Computed values

## BeBO2F in Pna21
r2SCAN results
r2SCAN-calculated ε_inf: 2.42

## LiCu2VO4 in Pmn21
r2SCAN results
r2SCAN-calculated ε_inf: 7.45

## KAuSe in Cmcm
r2SCAN results
r2SCAN-calculated ε_inf: 4.85

## BiI₃ (bismuth iodide) in P3̄1m
r2SCAN results
r2SCAN-calculated ε_inf: 6.09
experiment: BiI3 (R-3): electronic permittivity 6.4 (along c)